How well do first-principles methods describe CsAgCl2 (Cmcm)?

### Volume
| source | value | notes |
|---|---|---|
| r2SCAN | 30.07 Å³/atom | calculated |
| HSEsol | 28.88 Å³/atom | calculated |
| optB86b-vdW | 29.16 Å³/atom | calculated |
| PET-MAD-S 1.6 (machine-learned potential) | 29.99 Å³/atom | calculated |
| r2SCAN+rVV10 | 28.96 Å³/atom | calculated |
| PET-OMat-S (machine-learned potential) | 31.54 Å³/atom | calculated |
| HSE06+D3 | 28.69 Å³/atom | calculated |
| PBE | 31.5 Å³/atom | calculated |
| PBEsol | 28.56 Å³/atom | calculated |
| revPBE+D3(BJ) | 30.64 Å³/atom | calculated |
| rev-vdW-DF2 | 29.36 Å³/atom | calculated |
| HSE06 | 31.05 Å³/atom | calculated |
| expt. | 29.84 Å³/atom | diffraction |

### Band gap
| source | value | notes |
|---|---|---|
| PBE+D4 | 2.34 eV | calculated |
| r2SCAN | 2.82 eV | calculated |
| GW (G0W0@r2SCAN) | 4.59 eV | calculated |
| optB88-vdW | 2.28 eV | calculated |
| optB86b-vdW | 2.31 eV | calculated |
| HSEsol | 3.65 eV | calculated |
| r2SCAN+rVV10 | 2.80 eV | calculated |
| revTPSS | 2.44 eV | calculated |
| HSE06 | 3.79 eV | calculated |
| PBEsol | 2.22 eV | calculated |
| HSE06@PBE | 3.79 eV | calculated |
| HSE06+D3 | 3.81 eV | calculated |
| LDA | 2.04 eV | calculated |
| PBE | 2.35 eV | calculated |
| expt. | 4.38 eV | optical gap, powder, indirect, microcrystals grown with NaCl additive (Na/Ag = 0.5), Tauc plot |